Calculations on Mo on the Nb site in rocksalt NbC (1/16 substitution) with r2SCAN meta-GGA yield an average DOS within approximately ±0.4 eV of the Fermi level of 0.361 states/eV per atom. With DFT (PBEsol), we obtain for Hf substituting for Zr in Zr2CS MAX phase (P63/mmc) (1 in 16) an average DOS within approximately ±0.4 eV of the Fermi level of 0.217 states/eV per atom. Calculations on YTaMo4 (F-43m) with DFT (PBEsol) yield a mean atomic volume of 17.8 A^3/atom. With r²SCAN0, we obtain for W on the Ta site (site 3 of 3) in Ta3SbO10 (Pm) (1/6 substitution) a computed widest gap in the density of states around E_F of 2.368 eV and a computed HOMO-LUMO gap of 0.000 eV. Calculations on spinel GeFe2O4 with PW91 yield an average DOS within approximately ±0.4 eV of the Fermi level of 0.462 states/eV per atom, a degree of spin polarisation around E_F of -99.11 % and a max. atomic spin moment m_s of 3.569 μB. Experiment gives GeFe2O4 (Fd-3m) an ordered moment of 4.05 μB (for Fe, the largest amplitude of a modulated moment, at 1.8 K, by neutron diffraction, on a powder). With revTPSS, we obtain for KNO3 (R3m) a computed direct gap E_g,dir of 3.336 eV. With HSE06@PBE, we obtain for the (11-20) surface of CuPt-ordered InGaP2 (R3m) (8.0 Å film) a computed bandgap energy of 1.96 eV. When bulk Ga0.5In0.5P (CuPt-ordered, R3m) is measured, the band gap is 1.85 eV (298 K, ordered alloy, smallest gap observed). Calculations on CsRbAgInBr6 (F-43m) with MACE-MPA-0 (machine-learned potential) yield a formation energy of -1.29 eV per atom. Calculations on the (100) surface of alpha-cristobalite SiO2 (slab thickness = 7.5 Å) with DFT-LDA yield an ionization potential of 8.31 eV. Experimentally, SiO2 (amorphous) has an ionisation energy of 9.4 eV. Calculations on AgCrTe2 (P-3m1) with DFT (PBEsol) yield an a-axis lattice constant of 4.153 Å, a lattice parameter c of 6.097 Å, a density ρ of 7.566 g cm⁻³, an avg. NN distance r_NN of 2.801 Å and a shortest nearest-neighbor distance of 2.758 Å. With DFT (PBEsol), we obtain for the (110) surface of PtPdZn2 (Pmmm) (4.4 Å film) an average DOS within approximately ±0.2 eV of the Fermi level of 0.280 states/eV per atom. With PBE+D3(BJ), we obtain for NbMoWS6 (P1) (remark: doubtful) an average DOS within approximately ±0.4 eV of the Fermi level of 0.322 states/eV per atom. With r2SCAN meta-GGA, we obtain for a neutral Al antisite on the Ir site in Ir3Al (Pm-3m) (32-atom supercell) an average DOS within approximately ±0.4 eV of the Fermi level of 0.875 states/eV per atom. With PET-OMat-S (machine-learned potential), we obtain for a neutral Zr antisite on the Ti site in ordered Zr0.5Ti0.5N (P4/mmm) (32-atom cell, μ_i = μ_i(pure element)) a defect formation energy of -0.23 eV. Calculations on a two-dimensional crystal of MoS2 with HSE03 yield an ionization potential of 6.20 eV. With EAM (force field), we obtain for the (11-20) surface of CoPdNi (P3m1) (slab thickness = 3.9 Å) a surface energy of 1.95 J/m2. Calculations on the (11-20) surface of α-NiS (P63/mmc) (5.1 Å film) with r2SCAN meta-GGA yield a work function Φ of 5.20 eV. Calculations on Zn on the Cu site in chalcopyrite CuGaTe2 (+1.6% biaxial strain in the (001) plane, 1/8 doping) with DFT (PBE) yield an a-axis lattice constant of 6.193 Å, a lattice parameter c of 12.10 Å, a mean distance between the dopant and its 4 nearest neighbours of 2.694 Å and a relative variation of the volume per atom of 1.282 %. Calculations on the (100) surface of YSc4N5 (C2/m) (18.8 Å film) with HSE06 hybrid DFT yield a computed bandgap energy of 1.13 eV. Calculations on PdZnAl4 (I422) with DFT-LDA (remark: doubtful: it includes the strain energy of another functional's geometry) yield a formation energy of -0.31 eV per atom. Calculations on In4AlSb2As3 (C2) with DFT (PBE) yield a mean atomic volume of 30.9 A^3/atom. With DFT (PBEsol), we obtain for ordered In0.75Ga0.25P0.5Sb0.5 (Fmm2) a mean atomic volume of 28.3 A^3/atom. Calculations on ordered WSe1.25Te0.75 (Cm) with rVV10 yield an a-axis lattice constant of 27.95 Å, a unit-cell parameter b of 3.440 Å and a lattice parameter c of 5.954 Å. Calculations on the (110) surface of CoNi2Cu2 (I4/mmm) (7.0 Å film) with DFT (PBEsol) yield a computed bandgap energy of 0.00 eV.